DFT results

Within DFT-LDA, hcp Ru is found to have a mean density of states in a window of roughly ±0.2 eV centred on E_F of 0.750 states/eV per atom and a mean Fermi speed of 7.150 10⁵ m/s.
MnFe2 in P-3m1, no. 164 (-3% biaxial strain in the (0001) plane) was studied in r²SCAN, where its net magnetization equals 1.89 μ_B/atom.
Within GGA-PBE, SnC in P63mc (+3% uniaxial strain along [1-100]) is found to have a harmonic mean of the directional hole effective masses of 0.146 mₑ, a ΔE vs. the undeformed cell of 9.939 meV per atom and an applied uniaxial stress (σ > 0 for tension) of 6.507 GPa.
Within PBE+U, Gd2OsC4 in Ibam is found to have a cell volume per atom of 14.4 Å3/atom.
NbMo2ReS8 in P-6m2, no. 187 was studied in PBE+D3(BJ), where its heat of formation equals -0.90 eV/atom.
Pt2RuNiSi4 in Pm, no. 6 was studied in DFT-LDA, where its computed band gap equals 0.00 eV.
In3GaAs2Bi2 in R3m was studied in DFT-LDA, where its elastic stiffness constant C44 equals 19.90 GPa.
Within GGA-PBEsol, V4CN3 in Pm-3m, no. 221 is found to have a heat of formation of -1.03 eV/atom.
AgCuPdSn in Pmm2 (on the lattice of AgCuNiSn) was studied in GGA-PBE, where its mean density of states in a window of roughly ±0.2 eV centred on E_F equals 0.299 states/eV per atom.
SrBiNO2 in I4/mcm, no. 140 was studied in GGA-PBE (remark: doubtful), where its mean density of states in a window of roughly ±0.2 eV centred on E_F equals 0.387 states/eV per atom.
M'-YTaO4 in P2/c was studied in PBE0@PBE, where its computed band gap equals 6.65 eV. Measurements on it find an optical gap of 5.1 eV (at an unstated temperature, from absorption and luminescence, on a powder).
Within GGA-PBE, LuAl3O6 in R3 is found to have a m_e* of 0.38 mₑ.